Benchmark for CsYbF3 (Pm-3m)

Lattice constant a. In the lab it is 4.61 Å and 4.613 Å (powder). Calculations give 4.426 Å with r2SCAN.